{"formula": "potassium tetraperoxotantalate(V)", "sg": "I-42m", "xc": "G0W0 with the Bethe-Salpeter equation (from r²SCAN)", "G0W0-BSE energy of the first direct exciton [eV]": 4.46, "computed exciton binding energy included in the optical gap [eV]": 2.65}
{"formula": "Ho3AsS2", "sg": "Immm", "xc": "r²SCAN+rVV10", "remark": "4f moments left out", "magnetic moment [μB/atom]": 0.00}
{"formula": "Ag8Zn15Al8SnO32", "sg": "I-4", "xc": "r²SCANh", "atomic volume [A^3/atom]": 12.2}
{"formula": "Sr2Cu6P5", "sg": "I4/mmm", "xc": "r²SCAN", "shear modulus [GPa]": 57, "elastic modulus (E) [GPa]": 143}
{"formula": "HgRh2S4", "sg": "Fd-3m", "case": "V_S", "xc": "the study of a defect in DD-RSH-CAM (in r²SCAN's lattice)", "DD-RSH-CAM acceptor transition level of the defect relative to the valence band maximum [eV]": 1.39, "depth of the deepest CTL from the closest band edge (DD-RSH-CAM functional) [eV]": 0.37, "E_C − E_D of the anion vacancy (DD-RSH-CAM) [eV]": 1.50}
{"formula": "B1 yttrium mononitride", "xc": "r²SCAN+rVV10", "shear modulus [GPa]": 131, "elastic modulus (E) [GPa]": 314}
{"formula": "Sc3RhO6", "sg": "R-3", "xc": "r²SCAN+rVV10", "electron density-of-states effective mass [m_0]": 6.57, "hole DOS mass [m_0]": 7.39, "minimum energy separation to the next conduction band for states near the CBM [eV]": 0.00, "m*_e along the lightest axis [m_0]": 3.10, "maximum directional electron effective mass [m_0]": 3.32, "magnitude of the exchange splitting of the conduction band edge [eV]": 0.00}
{"formula": "Ca3PbSe4", "sg": "Pmmm", "xc": "an estimate of Ce³⁺'s light (PBEsol ΔSCF and a learned potential's force constants, scaled to measurement)", "estimated photon energy of 5d → 4f emission from trivalent cerium [eV]": 2.69}
{"formula": "Fe9Ti3O16", "sg": "P-1", "xc": "r²SCAN+U", "magnetic moment [μB/atom]": 0.07}
{"formula": "LuBi24Ga7O48", "sg": "Cm", "xc": "r²SCANh", "enthalpy of formation [eV per atom]": -1.44}
{"formula": "CuGeAsS", "sg": "Pmn21", "xc": "HSE", "atomic volume [A^3/atom]": 20.4}
{"formula": "SmNi2Sn2", "sg": "P21/m", "xc": "r²SCAN", "volumetric mass density [g/cm³]": 8.64, "ΔE vs. competing phases [meV/atom]": -30, "density of states at the Fermi level [per eV per atom]": 0.51}
{"formula": "alpha-beryllium sulphate(100) slab", "xc": "r²SCAN", "r²SCAN adsorption energy of NH3 [eV]": -1.69}
{"formula": "KCu2VSe4(010) slab", "sg": "Ama2", "xc": "r²SCAN+rVV10", "ionization energy [eV]": 4.39}
{"formula": "Hg2GeS4", "sg": "I-42m", "case": "(101) surface", "xc": "r²SCAN", "remark": "on (101), next to Hg and S", "dissociative adsorption barrier of gas-phase H2 (r2SCAN) [eV]": 0.799, "E_TS for H2 dissociation in r2SCAN [eV]": 0.80, "adsorption energy ΔE_ads of H2 dissociated into neighboring fragments, calculated with r2SCAN [eV]": 0.17}
{"formula": "Zr4Cu2In5", "sg": "C2/m", "case": "(20-1) surface", "xc": "r²SCAN", "E_vac − E_F [eV]": 4.27}